Calculations on tetragonal Nb3Si2 (space group P4/mbm) (-2% equibiaxial strain in (110)) with PET-OMat-S (machine-learned potential) yield an average volume per atom of 16 Å³ per atom. Calculations on tetragonal BaCuPSe4 (space group I-4) with r2SCAN0 yield an average volume per atom of 30 Å³ per atom. With DFT-r2SCAN, we obtain for tetragonal TiMo2Al2 (space group P4/mbm) (-1.2% equibiaxial strain in (110)) an average volume per atom of 15 Å³ per atom. Calculations on Ti5RuFe4 (space group P4/mmm) with SevenNet-l3i5 (machine-learned potential) yield an average volume per atom of 13 Å³ per atom. Calculations on orthorhombic TiCoGeSi (space group Pmn2_1) with optPBE-vdW yield an average volume per atom of 14 Å³ per atom. With DFT-r2SCAN, we obtain for tetragonal HgCd4S5 (space group I-4) an average volume per atom of 26 Å³ per atom. With rev-vdW-DF2, we obtain for trigonal MgAl2GeO6 (space group P-3m1) an average volume per atom of 11 Å³ per atom. With r2SCAN+D3(BJ), we obtain for triclinic C10H12N2O8S2 (space group P-1) (-1% equibiaxial strain in (001)) an average volume per atom of 10 Å³ per atom. Measurements on unstrained C10H12N2O8S2 (P-1) find a volume of 10.53 Å³/atom (diffraction).